manganese aluminum boride MAB phase, (001) biaxial strain, ε = +1% by GGA-PBEsol → density of states within about 0.2 eV of the Fermi level 0.543 states/eV per atom, spin polarisation near the Fermi level 17.99 %, largest spin moment on one atom 0.389 μB, energy relative to the unstrained cell 3.018 meV/atom, mean in-plane stress, positive in tension 5.325 GPa [measured: unstrained Mn2AlB2 (Cmmm): ordered moment 0.71 μB (for Mn, at 1.6 K, by neutron diffraction)]
Zr2V3Al in R-3m by BEEF-vdW → density of states within about 0.2 eV of the Fermi level 1.781 states/eV per atom